Crystal  Symmetry  System  expt.  Method  Remark  Result
La4Y2O9  C2/m  -  -  PBE  -  a 13.91 Å; lattice parameter b 3.867 Å; lattice parameter c 9.045 Å; ρ_calc 6.155 g cm⁻³; mean nearest-neighbour (NN) spacing 2.329 Å; β angle of the conventional unit cell 103.4 degrees
SnSiC2  P-4m2  -  -  HSE06  -  calculated band gap 2.04 eV
rhombohedral Sc3InO6  R3  -  -  MACE-MPA-0 (machine-learned potential)  -  Voigt–Reuss–Hill shear modulus 76.41 GPa; polycrystalline Young's modulus (Hill) 198.4 GPa; maximum phonon frequency at Γ (simulation cell) 606.7 cm^-1; enthalpy of mixing ΔH_mix from the R-3c end members In2O3 and Sc2O3 5.054 meV atom⁻¹; Poisson's ratio from the Hill-averaged bulk and shear moduli 0.298; longitudinal acoustic velocity (polycrystalline average) 7.548 km/s
orthorhombic ordered PtGe0.5Si0.5  Pmc2_1  (010)-oriented surface, 6.1 Å thick layer  -  PBE  -  mean nearest-neighbour (NN) spacing 2.384 Å; z_max − z_min of the slab's atomic positions 4.535 Å; minimum nearest-neighbour distance 2.330 Å
zinc-blende aluminum monophosphide  F-43m  (110)-oriented surface, 5.8 Å thick layer  -  MACE-MPA-0+D3(BJ) (machine-learned potential)  -  specific surface energy 1.10 J m-2
rock-salt CsF  Fm-3m  (110) surface, 12.8 Å film  -  PBEsol  -  specific surface energy 0.26 J m-2
trigonal NiCuIn  P3m1  (11-20)-oriented surface, 6.5 Å thick layer  -  PBE  -  mean nearest-neighbour (NN) spacing 2.568 Å; z_max − z_min of the slab's atomic positions 5.200 Å; minimum nearest-neighbour distance 2.486 Å
rhombohedral TiAl3O6  R3  -  -  SevenNet-0 (machine-learned potential)  -  Voigt–Reuss–Hill shear modulus 94.22 GPa; polycrystalline Young's modulus (Hill) 244.0 GPa; maximum phonon frequency at Γ (simulation cell) 662.3 cm^-1; enthalpy of mixing ΔH_mix from the R-3c end members Al2O3 and Ti2O3 70.55 meV atom⁻¹
monoclinic ordered GaP0.5As0.5  Pm  silicon substitutional on arsenic (site 1 of 3), site fraction 1/6  -  PBEsol  doubtful  energy of substitution 1.35 eV
RbMo3Te3  P63/m  (0001) surface, 11.4 Å film  -  PBEsol  -  electron work function 4.29 eV
rhombohedral ordered In1.5Al0.5O3  R3  neutral indium-on-aluminum antisite, supercell size: 40 atoms  -  HSE06@PBE  -  calculated largest Eg near the Fermi energy 3.449 eV; calculated ε(lowest unoccupied) − ε(highest occupied) 3.449 eV
GaAl3AsSb3  R3m  -  -  PBE  -  a 4.319 Å; lattice parameter c 42.29 Å; ρ_calc 4.309 g cm⁻³; mean nearest-neighbour (NN) spacing 2.613 Å; minimum nearest-neighbour distance 2.494 Å
hexagonal Sc2V  P-6m2  -  -  PBEsol  -  volume 19.0 A^3/atom
tetragonal aurous iodide (AuI)  P4_2/ncm  tellurium substitutional on iodine, +3% equibiaxial strain parallel to (001), Te doping level 12.5%  -  PBE+D3(BJ)  doubtful: the moment doesn't fit the electron count, so bands are partly filled on this k-mesh  total spin magnetic moment of the cell 0.807 Bohr magnetons; maximum local spin moment 0.242 Bohr magnetons
Au  Fm-3m  (111) surface, 16.8 Å film  -  LDA  -  DOS within ~0.2 eV of EF 0.312 states/eV per atom
orthorhombic NbPdSi  Pnma  (001)-oriented surface, 3.7 Å thick layer  -  PBEsol  -  mean nearest-neighbour (NN) spacing 2.452 Å; z_max − z_min of the slab's atomic positions 2.158 Å; minimum nearest-neighbour distance 2.385 Å
monoclinic GeSi2N4  P2_1/m  (010)-oriented surface, 7.4 Å thick layer  -  LDA  -  specific surface energy 2.83 J m-2
orthorhombic HfTa2Ge6  C222  neutral tantalum-site vacancy, 36-atom supercell, referenced to the pure elements  -  LDA  doubtful: it includes the strain energy of another functional's geometry  E_f 2.83 eV
tetragonal bismuthyl chloride  P4/nmm  -  volume = 18.49 Å³/atom (293 K, diffraction)  SevenNet-0+D3(BJ) (machine-learned potential)  -  volume 18.6 A^3/atom
hexagonal tantalum(IV) selenide (TaSe2)  P6_3/mmc  atomically thin sheet, 3 monolayers  TaSe2 (P63/mmc): work function = 5.5 eV (film, 4 layers, in-situ ultraviolet photoemission)  LDA  -  electron work function 5.51 eV
trigonal ZrTa2C3  P-3m1  neutral tantalum-site vacancy, supercell size: 24 atoms  -  r²SCAN+SOC  -  DOS within ~0.4 eV of EF 0.230 states/eV per atom
trigonal NbWS3Te  P3m1  neutral sulfur-site vacancy (site 2 of 3), 24-atom supercell, referenced to the pure elements  -  MACE-MPA-0 (machine-learned potential)  doubtful: it includes the strain energy of another functional's geometry  E_f 2.35 eV
trigonal HfSSe  P3m1  atomically thin sheet, 2 monolayers  -  MS2  doubtful: it includes the strain energy of another functional's geometry  energy of cleavage -0.01 J m-2
rhombohedral aluminium oxide (Al2O3)  R-3  (11-20)-oriented surface, 7.2 Å thick layer  Al2O3 (phase not stated): mean surface energy = 0.905 J/m² (face)  RPBE  doubtful: it includes the strain energy of another functional's geometry  specific surface energy 1.40 J m-2
monoclinic ordered Bi2P2Te1.5S1.5  P2/m  -  -  PBEsol  doubtful: the cell and its end members may not have kept one structure  enthalpy of mixing ΔH_mix from the R-3m end members Bi2P2Te3 and Bi2P2S3 4.310 meV atom⁻¹
Mo2GaC MAX phase  P6_3/mmc  neutral carbon-site vacancy, 32-atom supercell, referenced to the pure elements  -  PET-OMat-S (machine-learned potential)  -  E_f 0.28 eV
TiCu  -  (001) film, about 12 Å thick, with W for the outermost Ti  -  r2SCAN  -  DOS within ~0.2 eV of EF 0.824 states/eV per atom
cubic carbon (C)  Fd-3m  -  bulk modulus = 450 GPa (diamond)  Tersoff (force field)  -  bulk modulus B 446 GPa
rhombohedral ordered Cd0.4Hg0.6Te  R3m  -  -  revPBE+D3(BJ)  doubtful: it includes the strain energy of another functional's geometry  ΔEf -0.13 eV atom⁻¹
Si6C5Ge  P1  -  -  PBE  -  DOS within ~0.4 eV of EF 0.101 states/eV per atom
monoclinic Pt3NiSi4  P2_1/m  (010)-oriented surface, 3.5 Å thick layer  -  r2SCAN  -  DOS within ~0.2 eV of EF 0.363 states/eV per atom
In3Al2AsSb4  R3m  -  -  r2SCAN  doubtful: so small a gap may close between the k-points  calculated band gap 0.02 eV